crystal & space group & case & method & remark & result & observed \\
\hline
PbWF6 & R-3 & - & DFT (PBEsol) & doubtful & average volume per atom 17.8 A^3/atom & - \\
Pb3Zn2Se5 & C2/m, no. 12 & - & DFT (PBEsol) & - & density 7.164 g/cm3; mean nearest-neighbour distance 2.570 Å; lattice parameter along the a axis 15.45 Å; unit cell dimension b 4.230 Å; lattice parameter c 10.27 Å; lattice angle β of the conventional cell 127.6 deg & - \\
Ta2NbCN2 & Pm, no. 6 & applied [100]–[010] shear of +3% & DFT (PBEsol) & without LO-TO splitting & highest phonon wavenumber at q = 0 (without LO–TO splitting) 741 cm^-1 & - \\
TiSnSe4 & P2221 & - & DFT (LDA) & doubtful & reciprocal of the direction-averaged inverse hole effective mass 1.611 mₑ & - \\
BaIrPdO6 & P312, no. 149 & -0.8% (0001) biaxial strain & DFT (r2SCAN) & - & lattice parameter along the a axis 5.187 Å; lattice parameter c 5.818 Å; density 6.518 g/cm3; mean nearest-neighbour distance 2.018 Å; smallest first-neighbour distance of palladium 1.992 Å; distance from palladium to the furthest atom in its first coordination sphere 1.992 Å & - \\
SiN2 & Pa-3 & - & DFT (PBEsol) & - & compression modulus 339 GPa & bulk modulus 354 GPa \\
niobium monotelluride & P6_3/mmc, no. 194 & - & DFT (PBEsol) & - & computed band gap 0.00 eV & - \\
zincblende SiGe & F-43m, no. 216 & +1% [110] uniaxial strain & hybrid DFT (HSE06) & - & computed band gap 1.04 eV & Si0.5Ge0.5 (alloy, amorphous): optical gap 1.43 eV (film, hydrogenated a-Si,Ge:H, about 50 at.% Ge, magnetron sputtered, Tauc plot) \\
HfMg5 & Cmmm, no. 65 & - & hybrid DFT (HSE06) & without LO-TO splitting & highest phonon wavenumber at q = 0 (without LO–TO splitting) 261 cm^-1 & - \\
Ti6IrBi & Pm-3 & - & vdW-DF & doubtful: it includes the strain energy of another functional's geometry & formation energy from the elements -0.27 eV atom⁻¹ & - \\
AuAgIn3Sn & Pmm2, no. 25 & - & DFT (PBEsol) & - & formation energy from the elements -0.13 eV atom⁻¹ & - \\
Rb2K2Na4Se3S & I4mm, no. 107 & - & LMBJ & - & average electron effective mass 0.39 mₑ & - \\
GaAlAsSb & Pmm2, no. 25 & -1.6% (001) biaxial strain & rSCAN & - & computed band gap 0.40 eV & - \\
PbRuTeO6 & P312 & -2% biaxial strain in the (0001) plane & DFT (r2SCAN) & - & maximum local spin moment 1.255 Bohr magnetons; strain-induced change in total energy 10.26 meV per atom; mean in-plane stress σ∥ (positive = tensile) -5.781 GPa & - \\
Hg3Zn4Se7 & I-4m2, no. 119 & - & DFT (r2SCAN) & - & average volume per atom 25.4 A^3/atom & - \\
tetracobalt nitride & Pm-3m, no. 221 & +2% [111] uniaxial strain, lateral dimensions fixed & DFT (r2SCAN) & - & magnetic moment per atom 1.36 Bohr magnetons per atom & - \\